Within HSE06, Ca₃Zn₃Te₂O₁₂ (Ia3̄d) is found to have a calculated band gap of 4.23 eV. Sr2O(CN2) (R-3m) was studied in HSE06, where its calculated band gap equals 4.91 eV. Ba₂OBr₂ (Ibam) was studied in HSE06, where its calculated band gap equals 4.52 eV. Within HSE06, Pb3Ti3O6(BO3)2 (P31m) is found to have a calculated band gap of 3.77 eV. Within HSE06, Cs2B4O7 (Fdd2) is found to have a calculated band gap of 5.82 eV. Within HSE06, the cesium silver gallium chloride Cs₂AgGaCl₆ (Fm3̄m) is found to have a calculated band gap of 2.31 eV. cubic CsSnBr3 (Pm-3m) (start: r²SCAN) was studied in GW (G₀W₀@r2SCAN), where its calculated band gap equals 1.19 eV. LiVMo3O12 (P1) was studied in HSE06, where its calculated band gap equals 3.26 eV. the Zr-Co-Ir-Bi compound Zr₂CoIrBi₂ (P4̄m2) was studied in HSE06, where its calculated band gap equals 1.10 eV. HgIBr (mercury(II) bromide iodide) (Cc) was studied in HSE06, where its calculated band gap equals 2.27 eV. As measured, HgIBr (alloy, Cmc21) has a band gap of 2.7 eV (approximate absorption edge from UV-vis diffuse reflectance). LaBiS₂Cl₂ (Pmn2₁) was studied in HSE06, where its calculated band gap equals 2.44 eV. the barium calcium germanide BaCaGe (P4/nmm) was studied in HSE06, where its calculated band gap equals 0.42 eV.